GaAl2P2As (space group Imm2) was studied in DFT (r2SCAN) (remark: doubtful: it includes the strain energy of another functional's geometry), where its formation energy from the elements equals -0.64 eV/atom. B27 TiSi was studied in WC (remark: doubtful: it includes the strain energy of another functional's geometry), where its formation energy from the elements equals -0.82 eV/atom. As measured, it has a formation enthalpy of -164.6 kJ/mol (298 K). Within DFT (r2SCAN), rhombohedral In$_3$ScO$_6$ (space group R3) (remark: doubtful: it includes the strain energy of another functional's geometry) is found to have a formation energy from the elements of -2.34 eV/atom. CuPt-ordered GaInSb$_2$ was studied in PET-OMat-S+D3(BJ) (machine-learned potential), where its formation energy from the elements equals -0.04 eV/atom. tetragonal Bi$_2$O$_2$Se (space group I4/mmm) was studied in optB88-vdW (remark: doubtful: it includes the strain energy of another functional's geometry), where its formation energy from the elements equals -1.05 eV/atom. In experiments on it, the formation enthalpy is -438 kJ/mol (give or take 0.035, at 298 K, from decomposition pressures). tetragonal MoCrO$_6$ (space group P4cc) was studied in DFT (PBEsol), where its formation energy from the elements equals -1.76 eV/atom. VO$_2$(B) was studied in DFT (r2SCAN) (remark: doubtful: it includes the strain energy of another functional's geometry), where its formation energy from the elements equals -2.63 eV/atom. Experimentally, V2O4 (P21/c) has a formation enthalpy of -342 kcal/mol (298 K). Within vdW-DF-cx, a freestanding sheet of trigonal Sc$_2$Ge$_2$S$_5$ (space group P-3m1) (1 monolayer) is found to have a formation energy from the elements of -1.34 eV/atom. monoclinic Au$_2$Pt$_3$Ag (space group C2) was studied in rev-vdW-DF2 (remark: doubtful: it includes the strain energy of another functional's geometry), where its formation energy from the elements equals 0.03 eV/atom. Within PET-OMat-S (machine-learned potential), a freestanding sheet of SnGeTeSe$_3$ is found to have a formation energy from the elements of -0.16 eV/atom. Within DFT (PBEsol), rhombohedral TaTiCN (space group R3m) is found to have a formation energy from the elements of -1.23 eV/atom. A sheet of SnGeSb4Te8 (space group Cm) (1 layer) was studied in PBE+D3(BJ), where its formation energy from the elements equals -0.07 eV/atom. Within DFT (PBEsol), LaAu (space group Pm-3m) is found to have a formation energy from the elements of -0.72 eV/atom. Sb2Ge3O9 (space group P63/m) was studied in MACE-MPA-0+D3(BJ) (machine-learned potential), where its formation energy from the elements equals -1.74 eV/atom. Within r2SCAN+D3(BJ), monoclinic Sn$_3$TiS$_7$Se (space group Cm) is found to have a formation energy from the elements of -0.77 eV/atom. Within DFT (PBEsol), orthorhombic RuIrO$_4$ (space group Cmmm) (remark: doubtful: it includes the strain energy of another functional's geometry) is found to have a formation energy from the elements of -1.00 eV/atom.